Task: estimate the revPBE result for a sheet of Ga6Te4SeS (remark: doubtful).
Answer: ionization potential 5.13 eV

In the lab, SnS (Pnma) shows an ionisation energy of 4.71 eV (single crystal, 300 K, XPS).
Q: What does HSE06 give for the (010) surface of SnS (Pnma) (6.0 Å film)?
A: The ionization potential is 5.17 eV.

Q: What does PBE give for a (11-20) slab of lanthanum lutetium oxide (P3m1) (slab thickness = 3.8 Å)?
A: The ionization potential is 4.57 eV.

Task: estimate the PBE+D3(BJ) result for the (0001) surface of α-Ga2O3 (R-3c) (9.1 Å film).
Answer: ionization potential 6.84 eV

Q: What does PBE give for a nanosheet of antimony sulfide (at an in-plane biaxial strain of -0.5%)?
A: The ionization potential is 5.77 eV.

In the lab, GaS (P63/mmc) shows an ionisation energy of 6.5 eV (ultraviolet photoemission in ultrahigh vacuum).
Q: What does r2SCAN+rVV10 give for a nanosheet of 2H-gallium(II) sulfide (1L)?
A: The ionization potential is 6.58 eV.

Experiment gives AlN (P63mc) an ionisation energy of 9.5 eV (air-exposed epitaxial film, unchanged after sputter and anneal, synchrotron ARUPS).
Task: estimate the SCAN result for a (10-10) slab of 2H-aluminum nitride (slab thickness = 13.5 Å).
Answer: ionization potential 5.88 eV

Q: What does HSE06@PBE give for a (10-10) slab of BaCP2 (R-3m) (slab thickness = 9.0 Å)?
A: The ionization potential is 4.77 eV.

Q: What does PBE+D3(BJ) give for a sheet of Bi4S3Se3 (C2/m) (2 layers)?
A: The ionization potential is 5.78 eV.

Q: What does r2SCAN give for a neutral selenium-on-sulfur antisite defect (Se(S)) (site 1 of 3) in a sheet of HfSSe (27-atom simulation cell)?
A: The ionization potential is 5.90 eV.

Q: What does LDA give for a nanosheet of arsenic selenide (C2/m) (1L)?
A: The ionization potential is 5.37 eV.

Task: estimate the PBE+D3(BJ) result for a (100) slab of Cd2Te3Zn (I-4m2) (slab thickness = 4.6 Å).
Answer: ionization potential 5.35 eV

Task: estimate the HSE06@PBE result for a (10-11) slab of ilmenite-type lithium niobate (slab thickness = 17.3 Å).
Answer: ionization potential 8.61 eV

Task: estimate the PBEsol result for a (10-10) slab of ordered Mg0.5Zn0.5O (R-3m) (slab thickness = 3.5 Å).
Answer: ionization potential 5.47 eV

Task: estimate the PBE result for a (010) slab of ordered Cd0.25Zn0.75O (Cm) (slab thickness = 6.6 Å).
Answer: ionization potential 5.93 eV

Q: What does LDA give for a (110) slab of CuN2P (I-42d) (slab thickness = 6.2 Å)?
A: The ionization potential is 5.94 eV.